Simulation summary

| Formula | Symmetry | System | Functional | Atomic volume [Å³ per atom] | lab value |
|---|---|---|---|---|---|
| ScAsO3 | R3m | - | MACE-MPA-0 (machine-learned potential) | 15 | - |
| Mn3B4 | Immm | (100)-plane biaxial strain: -1.6% | GGA-PBEsol | 8 | unstrained Mn3B4 (Immm): volume = 8.24 Å³/atom (diffraction) |